Computed values

PBE run on TaC, (110) film, about 10 Å thick, with V for the outermost Ta finished: vacuum work function = 4.40 eV
PBEsol run on HfTa2C3 (Immm), B substituting for C (site 2 of 2), 6.67% B finished: near-Fermi-level density of states (DOS, window half-width ≈ 0.4 eV) = 0.270 states/eV per atom
PBE+D3(BJ) run on MoSeTe (P63mc, No. 186), nanosheet, 2L finished: cleavage energy = 0.65 J m⁻²
PET-OMat-S (machine-learned potential) run on CoAgAl2 (P4/mmm, No. 123) finished: elastic tensor component C44 = 61.72 GPa
r2SCAN run on MgRuSn4 (I4/mcm), neutral Mg interstitial, 24-atom cell, from the pure elements finished: defect formation energy = 2.65 eV
optB88-vdW run on PdSe2 (Pa-3, No. 205) finished: near-Fermi-level density of states (DOS, window half-width ≈ 0.4 eV) = 0.561 states/eV per atom
PBEsol run on GeSi3C3Sn (R3m) finished: near-Fermi-level density of states (DOS, window half-width ≈ 0.4 eV) = 0.136 states/eV per atom
HSE06@PBE run on MgSiN2 (11-20) (R3m, No. 160), 4.6 Å thick finished: theoretical lowest direct bandgap = 2.674 eV; vs expt.: MgSiN2 (Pna21): smallest direct gap = 6.35 eV (film, optical transmittance)
PET-MAD-S 1.6 (machine-learned potential) run on Mg5Cd (P-62m, No. 189) finished: average volume per atom = 21.9 Å³ per atom
PBEsol run on In3AlN4 (R3m) finished: theoretical HOMO-LUMO gap = 0.072 eV
PBE+D3(BJ) run on Hf3S4Se2 (Cm, No. 8), nanosheet, number of layers: 1 finished: mean nearest-neighbour distance = 2.564 Å, vertical height h between the lowest and highest atoms = 3.077 Å, cell length a = 3.654 Å, unit-cell edge length b = 18.94 Å
MACE-MPA-0 (machine-learned potential) run on In2Te5 (I4/m, No. 87) finished: elastic tensor component C44 = 10.97 GPa, Voigt-Reuss-Hill Poisson ratio ν_VRH = 0.158, longitudinal wave speed cL in a polycrystal = 2.233 km/s, isotropic aggregate VS = 1.424 km/s, θD^el = 140.1 K
RPBE run on TlAlF4 (I4/mcm), Ge substituting for Al, 1 in 4 finished: substitution energy E_sub = 6.27 eV
PBE run on Si, neutral silicon self-interstitial, 32-atom simulation cell (remark: doubtful) finished: total spin magnetic moment of the cell = 0.110 Bohr magnetons, maximum local spin moment = 0.016 Bohr magnetons
r2SCAN run on Cu3Ga (P63/mmc, No. 194) finished: theoretical band gap = 0.00 eV
LDA run on InGa3N4 (Cm, No. 8) (remark: doubtful: it includes the strain energy of another functional's geometry) finished: formation energy per atom = -0.55 eV/atom